First-principles data

Formula, Space group, System, Method, Remark, Result, lab value
Ca5NiAl4P5, P3m1, -, DFT (PBE), -, V/N 22.1 A^3/atom, -
tetragonal HfNbO4, P-4m2, -, DFT (PBE), -, V/N 11.0 A^3/atom, -
Ni3Sn4, C2/m, -0.8% biaxial strain in the (010) plane, PET-OMAD-S (machine-learned potential), -, V/N 17.3 A^3/atom, unstrained Ni3Sn4 (C2/m): volume 17.86 Å³/atom (diffraction)
trigonal ordered Mg0.25Hg0.375Zn0.375S, P3m1, +2% (0001) biaxial strain, HSE06@PBE, -, calculated E_g 1.31 eV, -
Co3NiGe4, R3, -, DFT (PBE), -, V/N 12.6 A^3/atom, -
tetragonal Ba2HfVO6, P4/mmm, -, SevenNet-l3i5 (machine-learned potential), -, K_0 152 GPa, -
rhombohedral KNbO3, R3m, +2% [11-20] uniaxial strain, DFT (PBEsol), -, "strain energy per atom 1.942 meV per atom; uniaxial stress (+ tensile, − compressive) 2.976 GPa", -
trigonal TaSi7C8, P3m1, -, PET-OMat-S (machine-learned potential), -, elastic stiffness c44 80.70 GPa, -
TiSnZrSe6, Cm, -, PBE+D3(BJ), -, ⟨d⟩ from the Zr site to its 6 NNs 2.683 angstrom, -
monoclinic Pb3Ti2SnO9, Cm, -, DFT (PBE), doubtful: it includes the strain energy of another functional's geometry, enthalpy of formation -1.94 eV/atom, -
hexagonal HfCo6Ge3Si3, P-6m2, -, DFT (PBEsol), -, a 4.914 angstrom; length of lattice vector c 7.630 angstrom; theoretical density 8.680 g cm⁻³; average nearest-neighbor distance 2.392 angstrom; minimum first-shell coordination distance d_min of Co 2.356 angstrom; longest Co bond length in the first coordination shell 2.560 angstrom, -
TiW, Cmmm, "+1.6% biaxial strain in the (010) plane, other dimensions held", EAM (force field), -, strain energy per atom 11.54 meV per atom; mean biaxial stress (tension positive) 6.667 GPa, -